With HSE, we obtain for a film with its surfaces parallel to the (11-20) planes of AlAg5 (~9 Å thick ({110} of the parent cubic lattice)) a computed Eg of 0.00 eV.
Calculations on SrWO4 (strontium tungsten oxide) (space group P2/c, monoclinic) with HSE yield a computed Eg of 4.71 eV.
Calculations on a (100) slab of AlGaNAs (space group Pmn21, orthorhombic) (d_slab = 8.7 Å) with HISS yield a computed Eg of 2.23 eV.
Calculations on Y3AgCu2 (space group P4/mmm) with r²SCAN yield a computed Eg of 0.00 eV.
Calculations on Pb5Sn7Au2Ni6 (space group Pm, monoclinic) with GGA-PBEsol yield a computed Eg of 0.00 eV.
With HSE, we obtain for a (100) slab of ScAsS (space group P4/nmm, tetragonal) (d_slab = 9.1 Å) a computed Eg of 0.00 eV.
Calculations on In3Ag2CuMg6Ba3 (space group Fmm2, orthorhombic) with SOGGA yield a computed Eg of 0.00 eV.
With HSE, we obtain for a (110) slab of InNbTi2 (space group P4/mmm, tetragonal) (d_slab = 4.7 Å) a computed Eg of 0.00 eV.
Calculations on the (110) surface of Au2AgAl (space group P4/mmm) (8.7 Å film) with SOGGA yield a computed Eg of 0.00 eV.
With HSE, we obtain for a (001) slab of VTlK2Se4 (space group I-42m, tetragonal) (d_slab = 7.6 Å) a computed Eg of 2.44 eV.
With r²SCAN+rVV10, we obtain for MnTi2Se3S3 (space group Cm, monoclinic) a computed Eg of 0.00 eV.
With HSE, we obtain for the (001) surface of LuSn2 (space group Cmcm) (8.5 Å film) a computed Eg of 0.00 eV.
With HSE06+D3(BJ), we obtain for a sheet of PtTa2S4Se2 (space group C2/m) (2 layers) a computed Eg of 0.00 eV.
With HSE, we obtain for a (110) slab of CuAg7 (space group P4/mmm, tetragonal) (d_slab = 10.1 Å) a computed Eg of 0.00 eV.
Calculations on a (010) slab of Ga2PdY2 (space group C2/m, monoclinic) (d_slab = 8.6 Å) with BEEF-vdW yield a computed Eg of 0.00 eV.
Calculations on a (10-10) slab of CrLiRb2Br6 (space group P-3m1, trigonal) (d_slab = 6.3 Å) with HSE yield a computed Eg of 3.16 eV.
Calculations on CuV3Ta2 (space group R-3m, rhombohedral) with HSE yield a computed Eg of 0.00 eV.
Calculations on Cr4Ta4Ti3Hf (space group P2/m, monoclinic) with HSE yield a computed Eg of 0.00 eV.
With PBEsol+DMFT, we obtain for a (001) slab of CrAsTe (space group P213, cubic) (d_slab = 9.4 Å) a computed Eg of 0.00 eV.
Experiment gives bulk AgAlSe2 (I-42d) a band gap of 2.55 eV. With SCAN, we obtain for the (11-20) surface of AgAlSe2 (space group R-3m) (5.6 Å film) a computed Eg of 1.47 eV.
Experimentally, bulk CaMoO4 (tetragonal scheelite, I41/a) has a band gap of 3.79 eV (powder, UV-vis diffuse reflectance). Calculations on the (001) surface of scheelite-type CaMoO4 (space group I41/a) (11.3 Å film) with HSE06@PBE yield a computed Eg of 5.19 eV.
With HSE, we obtain for Sn2Ca3SrO8 (space group Amm2, orthorhombic) a computed Eg of 4.57 eV.
Calculations on a (001) slab of Al6NbTi5 (space group Immm, orthorhombic) (d_slab = 5.9 Å) with GGA-PBEsol yield a computed Eg of 0.00 eV.
With optPBE-vdW, we obtain for a film with its surfaces parallel to the (11-20) planes of InAu4Sc2Mg (~12 Å thick ({110} of the parent cubic lattice)) a computed Eg of 0.00 eV.